Compound	Space group	Case	Functional	Remark	Result	expt.
tetragonal Ca8As5Se	I-4	neutral Ca monovacancy (V_Ca) (site 1 of 2), 28-site supercell, all Δμ = 0 relative to the elemental phases	DFT-HSE06	doubtful: it includes the strain energy of another functional's geometry	formation enthalpy 3.32 eV	-
rhombohedral CaSnN2	R-3m	-	DFT (LDA)	-	calculated bandgap 1.59 eV	band gap 2.3 eV (UV-vis diffuse reflectance)
tetragonal Pt4Ag5 (110) surface	I4/mmm	12.0 Å thick film	TM	doubtful: it includes the strain energy of another functional's geometry	γ_surf 2.09 J/m^2	-
hexagonal Mg2Mo3O8	P63mc	Fe substitutional on Mg (Fe_Mg) (4-fold site), 1/4 substitution	B1WC	-	total spin magnetic moment of the cell 4 μB	-
orthorhombic InGaAl2P4	P2221	Se substitutional on P (Se_P) (next to 4 Al), 1/16 substitution	DFT-r2SCAN	-	substitution energy E_sub 0.79 eV	-
V4Fe5Ga	P4/mmm	(101) surface, 8.4 Å film	DFT-r2SCAN	doubtful	average DOS within approximately ±0.2 eV of the Fermi level 0.777 states/eV per atom; spin polarization near E_F -16.04 %; highest spin magnetic moment among all atomic sites 2.952 μB	-
tetragonal EuGa4 (100) surface	I4/mmm	8.6 Å thick film	DFT-HSE06	-	work function Φ 4.03 eV	-
tetragonal MgCdS2 (100) surface	P-4m2	10.2 Å thick film	MACE-MPA-0 (machine-learned potential)	-	γ_surf 0.44 J/m^2	-
rhombohedral MgY2CoO6 (11-20) surface	R-3	8.1 Å thick film	DFT-HSE06	-	VBM depth below vacuum 7.21 eV	-
rhombohedral CsO3Br (11-20) surface	R3m	16.1 Å thick film	DFT-HSE06	-	VBM depth below vacuum 7.38 eV	-
tetragonal Fe3Co3Pt2Ni2	P4mm	-	EAM (force field)	doubtful: it relaxed to a cell whose proportions differ from the given one's by over 8%	G_Hill 57.94 GPa; Young's modulus (Voigt–Reuss–Hill average) 158.5 GPa; elastic stiffness c11 236.5 GPa; elastic stiffness c12 188.3 GPa; elastic stiffness c13 186.8 GPa; elastic stiffness c33 208.1 GPa	-
lithium chloride	-	(110) film, thickness ~12 Å, Cu replacing the outermost Li atoms	MS-PBEl	-	VBM depth below vacuum 6.58 eV	-